Computed values

Calculations on LiGaSi2N4 (I-4) with HSE06 yield a volume of 9.8 Å³ per atom. Calculations on monoclinic PbSnS3 (P21/m) with r2SCAN yield a volume of 26.1 Å³ per atom. With r2SCAN, we obtain for VBO4 (I41/amd) (no spin) a volume of 7.9 Å³ per atom. When YAuSi (P63mc) is measured, the volume is 20.03 Å³/atom (diffraction). With PBE, we obtain for hexagonal YAuSi (P63mc) a volume of 20.8 Å³ per atom. With PBE, we obtain for orthorhombic CoScTaO5 (Cmc21) a volume of 12.9 Å³ per atom. Calculations on CaAl2Se4 (Cccm) with HSEsol yield a volume of 24.4 Å³ per atom. Calculations on hexagonal SrMgCu2P2 (P63/mmc) with HSE06 yield a volume of 17.9 Å³ per atom. With PBE, we obtain for MgB4N4 (P-3m1) a volume of 6.7 Å³ per atom. With r2SCAN, we obtain for orthorhombic VFeH (Pmma) a volume of 9.0 Å³ per atom. Calculations on cubic MnNiRuSn (F-43m) with r2SCAN yield a volume of 14.5 Å³ per atom. In experiments on Rb2MnCl6 (Fm-3m), the volume is 26.45 Å³/atom (diffraction). Calculations on cubic Rb2MnCl6 (Fm-3m) with r2SCAN+U+rVV10 yield a volume of 25.8 Å³ per atom. In experiments on Ge2ON2 (Cmc21), the volume is 13.68 Å³/atom (diffraction). With PBE, we obtain for orthorhombic Ge2ON2 (Cmc21) a volume of 14.3 Å³ per atom.